First-principles data

| Compound | Symmetry | System | experimental value | Theory | Remark | Result |
|---|---|---|---|---|---|---|
| HfSn2GeO8 | Pm | - | - | PBEsol | - | enthalpy of formation -2.09 eV atom⁻¹ |
| SiC | Imm2 | -3% biaxial strain in the (001) plane | unstrained SiC (R3m): volume 10.33 Å³/atom (diffraction) | PBE | - | volume 10.5 Å^3/atom |
| NiCoB₂ | P2₁/m | -1.5% strain along [100], no Poisson relaxation | - | PBEsol | - | theoretical energy gap 0.00 eV |
| γ-P3N5 | Imm2 | - | volume 9.25 Å³/atom (diffraction) | PET-OMat-S (machine-learned potential) | - | volume 9.7 Å^3/atom |
| CoAgSi₂ | Pmn2₁ | - | - | PBEsol | - | ρ 6.746 g/cm³; mean nearest-neighbour distance 2.334 Å; cell length a 3.186 Å; length of lattice vector b 5.667 Å; lattice parameter c 6.080 Å; average distance from the Si site to its 8 nearest neighbors 2.517 Å |
| W₂MoO₉ | P3̄m1 | under biaxial strain of +3.6% in the (0001) plane | - | HSE06@PBE | - | theoretical lowest direct bandgap 2.021 eV |
| 1T-tin diselenide | P3̄m1 | under biaxial strain of -1% in the (0001) plane | unstrained SnSe2 (P-3m1): volume 25.74 Å³/atom (diffraction) | PET-OMat-S+D3(BJ) (machine-learned potential) | - | volume 25.4 Å^3/atom |
| HfSiC₂ | P6₃mc | - | - | PBEsol | doubtful: it includes the strain energy of another functional's geometry | enthalpy of formation 0.01 eV atom⁻¹ |
| Sr₂SbTaO₆ | P4/mmm | - | - | SevenNet-0 (machine-learned potential) | - | lowest optical-branch frequency at the BZ center (negative for an imaginary mode) -130.8 cm⁻¹ |
| ZrSe₂ (zirconium diselenide) | P6₃/mmc | - | - | PBE+D3(BJ) | - | density of states within about 0.2 eV of the Fermi energy 0.224 states/eV per atom; energy per atom referenced to the P42/nmc structure -94.27 meV/atom |
| NaFeSn₂O₆ | C2/c | under biaxial strain of +1.6% in the (001) plane, other dimensions fixed | - | r2SCAN | not the ground state | maximum local spin moment 4.124 μB; total energy per atom referenced to zero strain 3.655 meV/atom; mean in-plane normal stress in the tension-positive convention 2.878 GPa |
| IrCoSi₂ | Pmn2₁ | - | - | PBE | - | volume 13.1 Å^3/atom |